According to DFT-PBEsol, tetragonal Ca2H4Pt (space group #139) (remark: without LO-TO splitting) has a top zone-centre optical mode of 2001 cm⁻¹.
At the DFT-HSE06 level, tetragonal CdHgSe4Zn2 (space group #111) (+4.5% [110]/[001] shear strain) (remark: without LO-TO splitting) shows a top zone-centre optical mode of 199 cm⁻¹.
According to DFT-r2SCAN, monoclinic Cl5F3Pt2 (space group #8) has a formation energy from the elements of -0.86 eV atom⁻¹.
According to OFR2, c-In2O3 has a volume per atom of 13.1 Å^3/atom. In the lab, it shows a volume of 12.94 Å³/atom (diffraction).
According to DFT-PBEsol, CsAgTe (space group P63/mmc) has a θ_D from elastic constants of 162.9 K.
At the DFT (LDA) level, trigonal KS2Sb (space group #164) shows a harmonic mean of the directional hole effective masses of 0.851 m0, a Hill-averaged shear modulus G_H of 24.94 GPa, an E_VRH of 63.62 GPa, a second-order elastic constant C11 of 79.93 GPa and a second-order elastic constant C12 of 34.18 GPa.
At the DFT-PBEsol level, rhombohedral Cr3N2 (space group #166) (fixed Mo3N2 cell) (remark: without LO-TO splitting) shows a top zone-centre optical mode of 485 cm⁻¹.
At the DFT-PBEsol level, hexagonal Ni2SnZr (space group #194) (fixed ZrNi2Al cell) shows a basal-plane ρ_e-ph at 300 K of 20.57 μΩ·cm, a phonon-limited resistivity along the c axis at 300 K of 61.60 μΩ·cm, an EPC constant λ of 0.319 and an average distance an electron travels between collisions at 300 K of 6.604 nm.
According to r2SCAN+D3(BJ), monoclinic HfI6V (space group #12) ((0001) biaxial strain, ε_∥ = +1.5%, ε_⊥ = 0) has an ω_max(Γ) of the simulation cell of 210.3 cm⁻¹, a largest atomic spin magnetic moment of 2.639 Bohr magnetons, an energy relative to the unstrained structure of 1.212 meV per atom and an average in-plane normal stress (+ tensile, − compressive) of 0.316 GPa.
At the DFT-r2SCAN level, ω-Nb (space group #191) (uniaxial strain ∥ [1-100]: +1.5%) (remark: without LO-TO splitting) shows a top zone-centre optical mode of 196 cm⁻¹.
According to rev-vdW-DF2, trigonal HfS4Ti (space group #164) (+1.2% isotropic strain within the (0001) plane) has a volume per atom of 21.0 Å^3/atom.
At the DFT-PBEsol level, trigonal F6MoSr (space group #149) (+0.8% isotropic strain within the (11-20) plane) shows a net spin moment of 0.25 μB per atom.
According to DFT-r2SCAN, trigonal CaO6SnW (space group #149) has a volumetric mass density of 6.061 g cm⁻³, an average nearest-neighbor distance ⟨d_NN⟩ of 1.996 Å, an a-axis lattice constant of 5.293 Å, a c-axis length of 4.952 Å and a mean distance d_avg of the 6 nearest atoms from the Ca site of 2.410 Å.
According to BLYP, rhombohedral Cd3Mg2SeTe4 (space group #160) has a computed minimum direct band gap of 0.607 eV.
At the DFT-HSE06 level, AgC2N3 (space group Pnma) (+2% biaxial strain in the (001) plane) shows a computed minimum direct band gap of 5.139 eV.
According to DFT-r2SCAN, orthorhombic Al6Co2IrTi3 (space group #65) has a volume per atom of 14.1 Å^3/atom.
According to DFT (LDA), orthorhombic MgSeTe4Zn4 (space group #44) has a volume per atom of 27.2 Å^3/atom.
At the DFT-HSE06 level, trigonal AgAsSe (space group #164) (fixed CuAsSe cell) shows a DOS within ~0.2 eV of E_F of 0.274 states/eV per atom.
According to DFT-PBEsol, Sc2CrAuC (space group P4/mmm) (at 4 GPa) has a DOS within ~0.2 eV of E_F of 0.665 states/eV per atom, a spin polarization ratio near the Fermi energy of -1.66 % and a largest atomic spin magnetic moment of 1.333 Bohr magnetons.
According to DFT-r2SCAN, triclinic AlAs3CdGeInSb (space group #1) has a mean separation ⟨d⟩ between aluminum and its 4 closest neighbors of 2.517 Å.
At the DFT-HSE06 level, tetragonal P2Ru2Y (space group #139) (+3.38% [100]/[001] shear strain) shows a computed band gap of 0.00 eV.
According to WC, rhombohedral Ag2LaMg (space group #166) has a volume per atom of 23.3 Å^3/atom.
At the DFT-HSE06 level, orthorhombic RuTi3 (space group #71) (-1% isotropic strain within the (001) plane) shows a DOS within ~0.2 eV of E_F of 0.741 states/eV per atom, a mean carrier speed at the Fermi energy of 3.190 10⁵ m/s, an energy relative to the unstrained structure of 3.462 meV per atom and an average in-plane normal stress (+ tensile, − compressive) of -3.498 GPa.
At the DFT-r2SCAN level, TaRh2Al (space group P4/mmm) shows a formation energy from the elements of -0.86 eV atom⁻¹.
At the HSE06+BSE level, Mg3ZnO4 (space group P3m1) (+1.5% biaxial strain in the (0001) plane, other dimensions held) shows a binding energy E_bind of the lowest momentum-direct exciton of 0.646 eV, an optical gap (lowest bright exciton) of 3.125 eV and a RI at 589 nm (incl. excitons) of 1.886.
At the DFT-HSE06 level, V3InC2 (space group P63/mmc) (remark: without LO-TO splitting) shows a top zone-centre optical mode of 709 cm⁻¹.
At the HISS level, cubic NbRhSb (space group #216) shows a DOS within ~0.4 eV of E_F of 0.579 states/eV per atom, a spin polarization ratio near the Fermi energy of 86.75 % and a largest atomic spin magnetic moment of 0.835 Bohr magnetons.
According to PET-MAD-S 1.6 (machine-learned potential), hexagonal N3Ta2Zr (space group #194) has a formation energy from the elements of -1.23 eV atom⁻¹.
At the DFT-r2SCAN level, tetragonal SbTaY (space group #129) shows a formation energy from the elements of -0.67 eV atom⁻¹.
At the DFT-HSE06 level, tetragonal C2NbSiTa2 (space group #107) shows a volume per atom of 13.9 Å^3/atom.
At the AM05 level, monoclinic LaO4Sr3 (space group #12) shows a DOS within ~0.4 eV of E_F of 0.225 states/eV per atom.
At the GFN1-xTB (tight binding) level, Ga4As3P (space group Amm2) shows an ω_max(Γ) of the simulation cell of 313.9 cm⁻¹ and a mixing energy relative to GaAs and GaP in the P42/mnm structure of -12.28 meV per atom.